Calculated properties

1. K$_4$TeI$_2$ (0001) in P-3m1, no. 164: r2SCAN+rVV10 VBM depth below vacuum 5.5 eV
2. B1 ThAs: r²SCAN mass density 9.38 g/cc, cohesive energy per atom 6.01 eV per atom, DOS at the Fermi level 0.65 per eV per atom
3. Tl$_2$CdO$_2$Cl$_4$ in C2/m, no. 12: HSE computed band gap 2.6 eV
4. MgO: MgO with 2 B, 1 C and 1 O added, and 2 Mg removed, in charge state +1, structure 2100f3: PBEsol energy relative to the initial configuration -3.69 eV
5. NiZnSb in F-43m, no. 216: r²SCAN mass density 8.03 g/cc, ΔE vs. competing phases -31 meV atom⁻¹, cohesive energy per atom 3.13 eV per atom, DOS at the Fermi level 0.36 per eV per atom
6. CsAlS$_2$ in C2/c, no. 15: r²SCAN V/N 31 Å^3/atom
7. B2 ScPd (2 1 1): GGA-PBE E$_{vac}$ − E$_F$ 3.4 eV
8. LaRuIn in P-62m, no. 189: r²SCAN net magnetization 0.0 μB/atom
9. As$_2$O$_3$ in R3m, no. 160: r²SCAN V/N 19 Å^3/atom; vs measured: As2O3 (P21/c): volume 15.41 Å³/atom (diffraction)
10. NaAgH$_2$ in I-42d, no. 122: r²SCAN mass density 4.22 g/cc, ΔE vs. competing phases 62 meV atom⁻¹, cohesive energy per atom 2.24 eV per atom
11. Ba$_3$SrO$_4$ in Pm-3m, no. 221: HSE computed minimum direct energy gap 3.46 eV
12. Pd$_6$AuBi in Fm-3m, no. 225: r2SCAN+rVV10 formation energy per atom -0.2 eV per atom